Calculated properties

1. FeAlSr6O2 (space group Fm-3m, no. 225), uniaxially strained by -0.5% along [111]: optB88-vdW+U net spin moment 0.19 μ_B/atom
2. Al2BPAs2 (space group P3m1, no. 156), under an applied pressure of 12 GPa: r2SCAN (remark: without LO-TO splitting) highest Γ-point phonon frequency 704 1/cm
3. SnCaSe2 (space group R-3m, no. 166): PET-OMAD-S (machine-learned potential) elastic stiffness coefficient c44 43.16 GPa, ν (Hill average) 0.266, speed of sound (longitudinal, polycrystalline) 4.220 km/s, vt (polycrystal) 2.382 km/s, Debye characteristic temperature from elastic data 265.4 K
4. BiLaO2Br2 (space group P4mm, no. 99), lattice fixed to that of LaBiO2Cl2: DD-r2SCANH calculated smallest direct gap 3.796 eV
5. GaNbF6 (space group Fm-3m): PBEsol bulk modulus B0 19 GPa
6. CdCN2 (space group R-3m, no. 166), (11-20) biaxial strain, ε = -0.8%: SevenNet-l3i5+D3(BJ) (machine-learned potential) cell volume per atom 13.3 A^3/atom [observed: unstrained CdCN2 (R-3m): volume 13.10 Å³/atom (diffraction)]
7. SrBaNF (space group R3m, no. 160): EV93 (remark: doubtful) harmonic average of the effective mass of holes over crystal directions 4.530 m_0
8. IrO2 (space group Pa-3, no. 205): PBEsol resistivity ρ at 300 K 18.1 μΩ-cm [observed: IrO2 (P42/mnm): resistivity 30 μΩ cm (295 K)]
9. IrNiMg2 (space group Fm-3m, no. 225): r2SCAN bulk modulus B0 129 GPa
10. Sr2ZnAsBi (space group Cmc21, no. 36): PBE0 calculated band-gap energy 1.25 eV
11. ordered Cd0.5Zn0.5S (space group P-4m2, no. 115), uniaxially strained by -0.8% along [001]: PBEsol energy difference ΔE with respect to the unstrained lattice 0.206 meV/atom, axial stress under uniaxial loading (tensile positive) -0.330 GPa
12. Nb6Pt3CuNi2 (space group C2/m), at 10 GPa: r2SCAN-L D(E) averaged from about 0.4 eV below to about 0.4 eV above EF 0.661 states/eV per atom